{"compound": "monoclinic KC₂O₂", "space_group": "C2/m, no. 12", "system": "at the lattice parameters of RbC₂O₂", "method": "PBEsol", "remark": "without LO-TO splitting", "highest optical phonon frequency at Γ [1/cm]": 1771}
{"compound": "Ti2BN", "space_group": "Cmcm", "system": "+1.5% shear strain between [100] and [010]", "method": "PBEsol", "remark": "without LO-TO splitting", "highest optical phonon frequency at Γ [1/cm]": 843}
{"compound": "tetragonal MoRuSi", "space_group": "I4mm, no. 107", "method": "PET-OMat-S (machine-learned potential)", "remark": "without LO-TO splitting", "highest optical phonon frequency at Γ [1/cm]": 366}
{"compound": "rhombohedral Hf₂Nb₃Pt", "space_group": "R3̄m, no. 166", "method": "HSEsol", "remark": "without LO-TO splitting", "highest optical phonon frequency at Γ [1/cm]": 300}
{"compound": "trigonal Hg₆S₅Se", "space_group": "P31m, no. 157", "method": "PBEsol", "remark": "without LO-TO splitting", "highest optical phonon frequency at Γ [1/cm]": 280}
{"compound": "orthorhombic Zr₂NiSb", "space_group": "Amm2, no. 38", "method": "PBEsol", "remark": "without LO-TO splitting", "highest optical phonon frequency at Γ [1/cm]": 240}
{"compound": "orthorhombic CoAl₃", "space_group": "Cmcm, no. 63", "method": "PBEsol", "remark": "without LO-TO splitting", "highest optical phonon frequency at Γ [1/cm]": 423}
{"compound": "orthorhombic MgHgTe₂", "space_group": "Pmn2₁, no. 31", "method": "HSE06", "remark": "without LO-TO splitting", "highest optical phonon frequency at Γ [1/cm]": 264}
{"compound": "orthorhombic B₂NP", "space_group": "Pmc2₁, no. 26", "method": "PBEsol", "remark": "without LO-TO splitting", "highest optical phonon frequency at Γ [1/cm]": 956}
{"compound": "Heusler Co₂MnGa", "space_group": "Fm3̄m, no. 225", "system": "under uniaxial strain of +4.5% in the [111] direction, other dimensions fixed", "method": "PBEsol", "remark": "without LO-TO splitting", "highest optical phonon frequency at Γ [1/cm]": 261, "measured": "Co2MnGa (Fm-3m): highest zone-centre phonon = 260 cm⁻¹ (film, room-temperature infrared reflectance and transmittance)"}
{"compound": "L12 TiIr3", "space_group": "Pm-3m", "system": "+2% biaxial strain in the (111) plane", "method": "PBEsol", "remark": "without LO-TO splitting", "highest optical phonon frequency at Γ [1/cm]": 219}
{"compound": "orthorhombic Cu₂In", "space_group": "Cmcm, no. 63", "system": "ε_biax = +1.5% in the (001) plane, all other strains zero", "method": "CHGNet 0.3.0 (machine-learned potential)", "remark": "without LO-TO splitting", "highest optical phonon frequency at Γ [1/cm]": 196}
{"compound": "cubic Nb₃Rh", "space_group": "Pm3̄n, no. 223", "system": "-0.5% uniaxial strain parallel to [110]", "method": "PBEsol", "remark": "without LO-TO splitting", "highest optical phonon frequency at Γ [1/cm]": 281}
{"compound": "rhombohedral MgCdHg₃S₅", "space_group": "R3m, no. 160", "system": "-1.5% (101̄0) biaxial strain", "method": "PET-MAD-S 1.6 (machine-learned potential)", "remark": "without LO-TO splitting", "highest optical phonon frequency at Γ [1/cm]": 363}
{"compound": "CrFeCoPb", "space_group": "F-43m", "system": "on the lattice of CrFeCoGe", "method": "PBEsol", "remark": "without LO-TO splitting", "highest optical phonon frequency at Γ [1/cm]": 313}
{"compound": "trigonal Ti₃S₂Se₄", "space_group": "P3m1, no. 156", "system": "+1% (0001) biaxial strain", "method": "r²SCAN+D3(BJ)", "remark": "without LO-TO splitting", "highest optical phonon frequency at Γ [1/cm]": 357}